First-principles data

HfZrS₂Se₂ in Cm, uniaxial strain ∥ [010]: +3% / HSE06+D3 / frequency of the lowest Γ-point optical mode (negative values denote imaginary frequencies) 61.64 1/cm
ζ′-Au₅Sn, external pressure of 15 GPa / PBEsol / DOS within ~0.2 eV of E_F 0.246 states/eV per atom
AgCuSn₂ in P4/mmm / r2SCAN+rVV10+SOC / formation energy per atom 0.2 eV per atom
YRuAl in P-6m2 / HSE06 / DOS within ~0.2 eV of E_F 0.504 states/eV per atom / mean magnitude of the group velocity on the Fermi surface 6.006 10⁵ m/s
BaCa3ZnTe5 in Cm / PBEsol (remark: without LO-TO splitting) / highest optical phonon frequency at Γ 207 1/cm
KLiGeF₆ in P312 / PET-MAD-S 1.6 (machine-learned potential) / formation energy per atom -3.0 eV per atom
In₂Al₂N₃As in C2 / WC / V/N 15 Å3/atom
CrAl in Pm-3m / r²SCAN (remark: not the ground state) / V/N 14 Å3/atom
In₃Al₂As₃Sb₂ in R3m, +3% (101̄0) biaxial strain / r2SCAN+SOC / V/N 30 Å3/atom
InAl2P2Sb in Cm, +2.4% uniaxial strain along [100] / PBEsol / computed bandgap 0.9 eV
MgCdSeS in I4₁md / PET-OMAD-S (machine-learned potential) / Hill shear modulus 37.70 GPa / polycrystalline Young's modulus (Hill) 96.15 GPa / highest zone-center phonon frequency of the computed cell 268.9 1/cm / mixing enthalpy with respect to I41/amd MgCdS₂ and I41/amd MgCdSe₂ 10.61 meV/atom / isotropic Poisson ratio (VRH) 0.275 / polycrystalline longitudinal elastic wave velocity v_l 4.867 km s⁻¹
PtAu2In in I-4m2 / mBEEF / DOS within ~0.2 eV of E_F 0.292 states/eV per atom / mean magnitude of the group velocity on the Fermi surface 9.694 10⁵ m/s
MnAlF5 in Immm, +1.6% biaxial strain in the (100) plane / PBEsol / frequency of the lowest Γ-point optical mode (negative values denote imaginary frequencies) 72.54 1/cm
Hf2TiS6 in P-3m1, -1% biaxial strain in the (0001) plane / PBEsol+DMFT / long-time d-shell moment in the paramagnet (maximum over sites) 0.040 μB / highest instantaneous on-site magnetic moment of the d electrons 1.425 μB
SnPtSSe₃ in P3m1 / HSE06+D3(BJ) / computed bandgap 0.3 eV
Ca2InNi2 in Immm / BEEF-vdW / frequency of the lowest Γ-point optical mode (negative values denote imaginary frequencies) 93.98 1/cm
MoPtO₄ in I4₁md, at the lattice parameters of MnPtO₄ / r²SCAN / frequency of the lowest Γ-point optical mode (negative values denote imaginary frequencies) -125.2 1/cm
Ga₂Al₂BP₅ in R3m, +1.5% (101̄0) biaxial strain / PBEsol / V/N 19 Å3/atom
laitakarite (Bi4Se3) in R-3m, +3% biaxial strain in the (0001) plane / vdW-DF3-opt1 / elastic strain energy 10.65 meV/atom / ⟨σ_∥⟩ (tension positive) 2.006 GPa
Mg₂PbHgTe₄ in P3m1 / M11 / computed bandgap 5.3 eV
BaZrO3 in Cmmm / MACE-MPA-0 (machine-learned potential) / V/N 16 Å3/atom; vs experiment: BaZrO3 (Pm-3m): volume 14.73 Å³/atom (diffraction)
Y₆PO₁₂ in R3̄ / SevenNet-l3i5 (machine-learned potential) / B_0 138 GPa
TlIO₃ (thallium(I) iodate) in R3m / HSE06 (remark: doubtful: two programs disagree under PBEsol) / mean nearest-neighbor separation 2.026 Å
PbRuTeO₆ in P312, external pressure of 2.5 GPa / CAM-B3LYP / maximum atom-resolved spin moment 1.334 μB
orthorhombic iron(II) disulfide, external pressure of 8 GPa / mBEEF / computed direct band gap 2.055 eV
Mg₂CdPd₃Zn₂ in Immm / HSE06 / formation energy per atom -0.6 eV per atom
KMgCuSe2 in P2/c, at 6 GPa / LDA / computed direct band gap 1.541 eV
HgZn₃S₃Se in P3m1 / DD-RSH-CAM / computed bandgap 2.3 eV
ZrVRu2 in Fm-3m / HISS / computed bandgap 0.0 eV
LaBiFeAlO₆ in R3 / HSE06 (remark: not the ground state) / electron band mass 0.86 m₀
Zn₂Hg₂SeTe₃ in P3m1 / HSE06 / computed bandgap 0.4 eV
Pb₅C₂Ge₃ in Cm / r²SCAN / mean distance between the Pb site and its first-shell neighbors 2.369 Å